First-principles data

Measurements on SrAg (orthorhombic, Pnma) find a density of 5.13 g/cm³ (X-ray diffraction). With DFT-r2SCAN, we obtain for orthorhombic SrAg in Pnma, orthorhombic a density of 5.14 g/cm³, an energy above competing phases of -34 meV/atom, a cohesive energy of 2.62 eV/atom and a states at Fermi level of 0.57 per eV per atom.
As measured, CsMgCl3 (P63/mmc) has a band gap of 8.5 eV. Calculations on CsMgCl3 in P63/mmc with DD-RSH-CAM with spin-orbit coupling yield a calculated band gap of 8.93 eV.
Calculations on monoclinic Fr2CdSnPo4 in C2/c, monoclinic with r2SCAN+rVV10 yield a calculated least direct gap of 0.29 eV.
With r2SCAN+rVV10, we obtain for tetragonal Cs2AgBiI6 in I4/m, tetragonal an energy of formation of -1.00 eV/atom.